Calculated properties

With PBE, we obtain for cubic Mn2ZnTe4 (#227) (+1.5% biaxial strain in (111), no Poisson relaxation) (remark: doubtful) an energy relative to the unstrained cell of 3.477 meV/atom.
Calculations on Ga2Al3As5 (R3m) (on the lattice of In2Al3As5) with LDA yield a hole mass (harmonic mean over directions) of 0.094 m_e.
Calculations on rhombohedral Nb2LiNaO6 (#146) ((0001) in-plane biaxial strain of +1.5%) with PW91 (remark: doubtful) yield a hole mass (harmonic mean over directions) of 3.249 m_e.
Calculations on cubic Y4Sb2Te3 (#215) (P = 2 GPa) with r2SCAN+rVV10 yield a calculated band gap of 0.00 eV.
With MACE-MPA-0 (machine-learned potential), we obtain for TaWN2 (Pmm2) a volume of 10.3 Å³ per atom.
With r2SCAN, we obtain for thortveitite-type Mn2P2O7 a net magnetic moment of 0.00 μB per atom.
Calculations on 2H-Au ((11-20) in-plane biaxial strain of -0.5%) with optB88-vdW (remark: without LO-TO splitting) yield a highest zone-center phonon frequency of 147 cm⁻¹.
Calculations on trigonal BiCa2Cl (#156) with PBEsol yield an elastic constant C33 of 46.02 GPa, an elastic constant C44 of 5.63 GPa, a Poisson's ratio (Hill average) of 0.359, a longitudinal speed of sound in a polycrystal of 3.153 km/s, a transverse speed of sound in a polycrystal of 1.480 km/s and an elastic Debye temperature of 152.8 K.
With PBEsol, we obtain for trigonal CdZnSeTe (#156) a volume of 28.1 Å³ per atom.
With PBEsol, we obtain for orthorhombic MoTiN2 (#25) ((100) in-plane biaxial strain of +1%) a volume of 9.8 Å³ per atom.
With PET-OMAD-S (machine-learned potential), we obtain for tetragonal GaBSb2 (#115) a bulk modulus of 69 GPa.
With rev-vdW-DF2, we obtain for monoclinic SnBr4 (#14) (P = 2 GPa) a mean electron effective mass of 0.45 electron masses.
With SevenNet-0 (machine-learned potential), we obtain for trigonal LaGdO3 (#156) (remark: without LO-TO splitting) a highest zone-center phonon frequency of 448 cm⁻¹.
Calculations on CrSO3F (Pnma) with PBE+U yield a net magnetic moment of 0.00 μB per atom.
Calculations on hexagonal CuCo (#194) with MACE-MPA-0 (machine-learned potential) yield a bulk modulus of 170 GPa.
With PBEsol, we obtain for orthorhombic Pb2O3 (#63) (uniaxial strain ∥ [100]: -1%) a volume of 15.1 Å³ per atom. Experimentally, unstrained Pb2O3 (P21/c) has a volume of 15.28 Å³/atom (diffraction).
With PET-OMat-S (machine-learned potential), we obtain for Li4Nb3Mn3Te2O16 (Cm) (+1.2% uniaxial strain along [010]) (remark: not the ground state) an energy relative to the unstrained cell of 0.779 meV/atom and a uniaxial stress, positive in tension of 1.605 GPa.
Calculations on trigonal Sn2VTaS6TeSe (#156) ((0001) in-plane biaxial strain of +0.8%) with rVV10 yield a density of states within about 0.4 eV of the Fermi level of 0.411 states/eV per atom, a spin polarisation near the Fermi level of 38.77 %, a largest spin moment on one atom of 1.173 μB, an energy relative to the unstrained cell of 1.276 meV/atom and a mean in-plane stress, positive in tension of 1.041 GPa.
With r2SCAN, we obtain for fcc Cu a volume of 11.5 Å³ per atom. In experiments on Cu (Fm-3m), the volume is 11.83 Å³/atom (diffraction).
With r2SCAN, we obtain for tetragonal Al3PSb2 (#119) a calculated smallest direct gap of 1.190 eV.
Calculations on purple plague (Al2Au) (#225) with PET-OMat-S (machine-learned potential) yield a shear modulus (Hill average) of 3.28 GPa, a Young's modulus (Hill average) of 9.72 GPa, an elastic constant C11 of 80.36 GPa, an elastic constant C12 of 78.44 GPa, an elastic constant C44 of 6.99 GPa and a Poisson's ratio (Hill average) of 0.479.
Calculations on VNbO2Se2 (Cmmm) with PBE (remark: doubtful: it includes the strain energy of another functional's geometry) yield a formation energy of -1.45 eV per atom.
Calculations on monoclinic Ti8Si7Ge (#10) (uniaxial strain ∥ [100]: +1.2%) with AM05 yield a density of states within about 0.4 eV of the Fermi level of 0.613 states/eV per atom.
With PBEsol, we obtain for BaTiO3 (Amm2) (-1.5% uniaxial strain along [010]) a volume of 12.7 Å³ per atom. In the lab, unstrained BaTiO3 (Amm2) shows a volume of 12.85 Å³/atom (diffraction).